[r²SCAN+rVV10] Y6PdSb2 [P-62m] (remark: metallic, and in good metals electrons carry most of the heat): bulk over shear modulus = 1.77, longitudinal sound speed = 4.44 km/s, transverse sound speed = 2.52 km/s, mean sound speed = 2.80 km/s, Debye temperature = 277 K, minimum lattice thermal conductivity = 0.58 W/(m K)
[r2SCAN] SrPb3 [Pm-3m] (remark: metallic, and in good metals electrons carry most of the heat): bulk over shear modulus = 1.86, longitudinal sound speed = 2.70 km/s, transverse sound speed = 1.51 km/s, mean sound speed = 1.68 km/s, Debye temperature = 159 K, minimum lattice thermal conductivity = 0.32 W/(m K); vs experiment: Debye temperature = 135 K (by heat capacity, on a polycrystal)
[r2SCAN] Ba2Pt6GeB [R-3m] (remark: metallic, and in good metals electrons carry most of the heat): bulk over shear modulus = 4.47, longitudinal sound speed = 3.53 km/s, transverse sound speed = 1.47 km/s, mean sound speed = 1.66 km/s, Debye temperature = 184 K, minimum lattice thermal conductivity = 0.50 W/(m K)
[r2SCAN] strontium pyrovanadate (Sr2V2O7) [C2/m]: bulk over shear modulus = 2.83, longitudinal sound speed = 5.16 km/s, transverse sound speed = 2.53 km/s, mean sound speed = 2.84 km/s, Debye temperature = 332 K, minimum lattice thermal conductivity = 0.88 W/(m K)
[r2SCAN] CaMgIn [Pnma] (remark: metallic, and in good metals electrons carry most of the heat): bulk over shear modulus = 1.97, longitudinal sound speed = 4.17 km/s, transverse sound speed = 2.29 km/s, mean sound speed = 2.55 km/s, Debye temperature = 252 K, minimum lattice thermal conductivity = 0.53 W/(m K)
[r2SCAN] PdAu2In4 [R-3m] (remark: metallic, and in good metals electrons carry most of the heat): bulk over shear modulus = 5.14, longitudinal sound speed = 3.19 km/s, transverse sound speed = 1.25 km/s, mean sound speed = 1.42 km/s, Debye temperature = 150 K, minimum lattice thermal conductivity = 0.40 W/(m K)
[r2SCAN] Sm2Co3Ga9 [Cmcm] (remark: metallic, and in good metals electrons carry most of the heat): bulk over shear modulus = 1.61, longitudinal sound speed = 5.11 km/s, transverse sound speed = 2.98 km/s, mean sound speed = 3.30 km/s, Debye temperature = 393 K, minimum lattice thermal conductivity = 0.98 W/(m K)
[r2SCAN] ScMnP [P-62m] (remark: metallic, and in good metals electrons carry most of the heat): bulk over shear modulus = 1.34, longitudinal sound speed = 6.98 km/s, transverse sound speed = 4.27 km/s, mean sound speed = 4.71 km/s, Debye temperature = 564 K, minimum lattice thermal conductivity = 1.4 W/(m K)
[r2SCAN] ordered Hf0.5Zr0.5IrSb [Pm]: bulk over shear modulus = 2.14, longitudinal sound speed = 4.77 km/s, transverse sound speed = 2.56 km/s, mean sound speed = 2.86 km/s, Debye temperature = 308 K, minimum lattice thermal conductivity = 0.72 W/(m K)
[r2SCAN] HfTa3Mo4 [P4/mmm] (remark: metallic, and in good metals electrons carry most of the heat): bulk over shear modulus = 3.92, longitudinal sound speed = 4.64 km/s, transverse sound speed = 2.03 km/s, mean sound speed = 2.29 km/s, Debye temperature = 265 K, minimum lattice thermal conductivity = 0.73 W/(m K)
[r2SCAN] Mg6IrBi2 [P-62m] (remark: metallic, and in good metals electrons carry most of the heat): bulk over shear modulus = 5.40, longitudinal sound speed = 3.18 km/s, transverse sound speed = 1.22 km/s, mean sound speed = 1.39 km/s, Debye temperature = 146 K, minimum lattice thermal conductivity = 0.39 W/(m K)
[r²SCAN+U] BiCuNiO4 [Imma]: bulk over shear modulus = 2.50, longitudinal sound speed = 5.12 km/s, transverse sound speed = 2.62 km/s, mean sound speed = 2.93 km/s, Debye temperature = 379 K, minimum lattice thermal conductivity = 1.1 W/(m K)